Simulation summary

When ordered In0.5Ga0.5Sb(11-20) [P3m1, no. 156] (6.7 Å film) is calculated with DFT-PBEsol, the EA is 4.46 eV.
When a neutral Si-on-N antisite in chalcopyrite MgSiN2 [I-42d] (32-atom cell) is calculated with PBE0 (remark: doubtful), the calculated largest energy gap near the Fermi level is 1.570 eV. Measurements on undoped MgSiN2 (Pna21) find a band gap of 5.6 eV (X-ray emission and absorption).
When RhCu(11-20) [P-6m2, no. 187] (8.0 Å film) is calculated with DFT-PBE, the mean nearest-neighbour (NN) spacing is 2.531 Å, the z_max − z_min of the slab's atomic positions is 6.541 Å and the minimum nearest-neighbour distance is 2.495 Å.
We ran DFT-PBE on the (110) surface of VFe [Pm-3m] (12.2 Å film) (remark: doubtful) and found that its net magnetization is 0.23 Bohr magnetons per atom.
When a neutral tungsten-site vacancy in WSiC2 [P6_3mc, no. 186] (32-atom cell, from the pure elements) is calculated with PET-OMat-S (machine-learned potential), the formation energy is 2.53 eV.
We ran DFT (LDA) on ordered Sn0.25Si0.75(11-20) [P3m1, no. 156] (8.1 Å film, hydrogen-capped) and found that its ionization potential is 4.84 eV.
We ran DFT-r2SCAN on Mo3CP2(10-10) [R32, no. 155] (7.8 Å film) (remark: doubtful: it includes the strain energy of another functional's geometry) and found that its surface formation energy is 2.38 J/m^2.
We ran vdW-DF-cx on ordered TiGa0.5Al0.5(110) [Pmmm, no. 47] (4.6 Å film) (remark: doubtful: it includes the strain energy of another functional's geometry) and found that its surface formation energy is 2.05 J/m^2.
When an atomically thin sheet of ZrSSe [C2/m, no. 12] (2 layers) is calculated with DFT-PBE, the ionization potential is 5.83 eV.
We ran DFT (LDA) on InGaNSb [P3m1, no. 156] (remark: doubtful) and found that its mean Fermi velocity ⟨vF⟩ is 4.404 10⁵ m/s.
When Pb4HfZrSn2O12 [Amm2, no. 38] is calculated with HSEsol, the calculated band gap Eg is 3.37 eV.
When an atomically thin sheet of CrI2Cl is calculated with revPBE, the calculated band gap Eg is 1.31 eV.
We ran DFT-r2SCAN on the (11-20) surface of AlB2-type ZrB2 [P6/mmm] (6.3 Å film) and found that its average DOS within approximately ±0.2 eV of the Fermi level is 0.357 states/eV per atom.
When CuAl2-type Zr2Fe(101) (10.4 Å film) is calculated with DFT-PBE, the work function Φ is 3.73 eV.
We ran DFT-PBEsol on Mg substituting for Si (site 2 of 3) in GeSi5 [I-4m2] (1 in 25) and found that its lattice parameter a is 3.903 Å, its cell length c is 16.41 Å, its mean dopant–neighbour distance over the 4 closest atoms is 2.569 Å and its change in average atomic volume is 1.898 %.
When the (110) surface of B2 TiRu [Pm-3m] (8.7 Å film) is calculated with MACE-MPA-0 (machine-learned potential), the surface formation energy is 2.40 J/m^2.
We ran HSE06@PBE on N substituting for O (site 2 of 3) in moganite (SiO2) [C2/c] (4.17% N) and found that its calculated largest energy gap near the Fermi level is 3.645 eV, its calculated occupied-unoccupied gap is 2.883 eV, its total spin magnetic moment of the cell is 1 μ_B and its highest spin moment of any atom is 0.285 μ_B. Experimentally, undoped SiO2 (amorphous, fused silica) has a band gap of 9.0 eV (298 K).
When a neutral N vacancy (site 2 of 2) in ZrTiN2O [Cc] (30-atom cell) is calculated with DFT-PBE, the average nearest-neighbor outward relaxation at the defect site is 0.108 Å and the largest displacement magnitude among host-lattice atoms is 0.143 Å.
When In substituting for Zn in Zn2Al5 [C2/m] (under +1.5% of biaxial strain in the (001) plane ({311} on the underlying cubic axes), 1 in 10) is calculated with DFT-PBE, the lattice parameter a is 9.590 Å, the lattice parameter b is 2.925 Å, the cell length c is 8.375 Å, the mean dopant–neighbour distance over the 12 closest atoms is 2.962 Å and the change in average atomic volume is 0.841 %.
We ran DFT-r2SCAN on a neutral Si vacancy in zinc-blende SiGe [F-43m] (54-atom cell) (remark: doubtful) and found that its total spin magnetic moment of the cell is 0.221 μ_B and its highest spin moment of any atom is 0.015 μ_B.
When rock salt AlAs(001) [Fm-3m, no. 225] (7.9 Å film) is calculated with r2SCAN+D4, the average DOS within approximately ±0.2 eV of the Fermi level is 0.489 states/eV per atom.
We ran DFT-PBEsol on TaTiSi2 [R-3m] and found that its lattice parameter a is 3.567 Å, its cell length c is 17.70 Å, its density is 7.277 g/cm3, its mean nearest-neighbour (NN) spacing is 2.523 Å and its minimum nearest-neighbour distance is 2.512 Å.
When an atomically thin sheet of 2H-TaS2 (2 layers) is calculated with PBE+D3(BJ), the work function Φ is 5.93 eV. When TaS2 (P63/mmc) is measured, the work function is 5.6 eV.
When ordered In0.5Ga0.5P(11-20) [P3m1, no. 156] (8.0 Å film) is calculated with revPBE+D3(BJ) (remark: doubtful: it includes the strain energy of another functional's geometry), the surface formation energy is 0.85 J/m^2.